DFT results

r²SCAN gives Be₂MgScB₈ in Amm2 a V/N of 8.4 Å^3/atom.
r2SCAN+rVV10 predicts that Li10Bi4Te3 in P4/mmm has a V/N of 23.5 Å^3/atom.
r²SCAN predicts that SrOs4B4 in P42/n has a V/N of 12.9 Å^3/atom.
r2SCAN+U gives Co3(C2O4)(SeO3)2 in C2/m a V/N of 12.3 Å^3/atom.
GGA-PBEsol predicts that HfScC₂ in R3̄m has a V/N of 12.3 Å^3/atom.
r2SCAN+rVV10 predicts that LiGe₃Te₄ in Pm3̄m has a V/N of 25.2 Å^3/atom.
GGA-PBEsol predicts that Ga₂Ir₂Si in P3̄m1 has a V/N of 15.1 Å^3/atom.
GGA-PBEsol gives eta-AuSn4 in Ccce a V/N of 24.9 Å^3/atom. As measured, AuSn4 (Aea2) has a volume of 24.84 Å³/atom (diffraction).
r2SCAN+rVV10 predicts that RaLiN in P2₁3 has a V/N of 18.1 Å^3/atom.
r²SCAN predicts that La₂Pb₆Ca₇Ge₆Si₃O₃₄ in P6̄ has a V/N of 15.4 Å^3/atom.
r2SCAN+U gives Ga₂Fe₄SrBa₅Si₃O₂₁ in P2 a V/N of 15.5 Å^3/atom.
r²SCAN gives Zr7NbN8 in Fm-3m a V/N of 11.9 Å^3/atom.
r²SCAN gives SrLu2H4O2 in P-3m1 a V/N of 12.8 Å^3/atom.
r2SCAN+rVV10 predicts that CaSb₂Te₄ in R3̄m has a V/N of 32.9 Å^3/atom.
r2SCAN+rVV10 predicts that (SF₃)(BF₄) (trifluorosulfonium tetrafluoroborate) in P3 has a V/N of 13.3 Å^3/atom. Experiment gives (SF3)(BF4) (Pnma) a volume of 13.77 Å³/atom (diffraction).
r²SCAN gives Al₇Ti₃C₂ in P3̄m1 a V/N of 14.7 Å^3/atom.
r2SCAN+rVV10 predicts that KMg2BiSe in P21/c has a V/N of 30.3 Å^3/atom.
r2SCAN+rVV10 gives Mo₂V₂LiNaO₁₂ in P1 a V/N of 11.5 Å^3/atom.
r²SCAN predicts that Sc3ZnH4 in P4/mmm has a V/N of 11.4 Å^3/atom.
r²SCAN predicts that In2GaO4 in Fd-3m has a V/N of 13.0 Å^3/atom.
r²SCAN gives Pt₂Ti₃LiO in Fd3̄m a V/N of 13.3 Å^3/atom.
r²SCAN predicts that Ni₆SiO₈ in Fm3̄m has a V/N of 9.4 Å^3/atom.
r2SCANh predicts that LuAu2ScS4 in Pmc21 has a V/N of 21.7 Å^3/atom.
r²SCAN gives ThTc2 in P63/mmc (no spin) a V/N of 19.3 Å^3/atom.
r2SCAN+rVV10 predicts that TlBF4 in Pnma has a V/N of 14.7 Å^3/atom. Experimentally, it has a volume of 16.17 Å³/atom (diffraction).
r²SCAN predicts that Ru₅MgSc₄ in P4/mmm has a V/N of 16.0 Å^3/atom.
r2SCAN+D4 predicts that Ga4O3(AsO4)2 in P1 has a V/N of 14.2 Å^3/atom.
r²SCAN gives TaN (tantalum(III) nitride) in I4₁md a V/N of 10.8 Å^3/atom. As measured, TaN (P6/mmm) has a volume of 11.28 Å³/atom (diffraction).
r²SCAN gives TaPtN₂ in P6₃/mmc a V/N of 12.7 Å^3/atom.
rev-vdW-DF2 predicts that HfGeTe₄ in Cmc2₁ has a V/N of 29.4 Å^3/atom. Experimentally, it has a volume of 29.03 Å³/atom (290 K, diffraction).
r²SCAN predicts that YCu4Zn in P-6m2 has a V/N of 14.9 Å^3/atom.
r²SCAN predicts that CdBiSiS₄ in P4/nnc has a V/N of 26.6 Å^3/atom.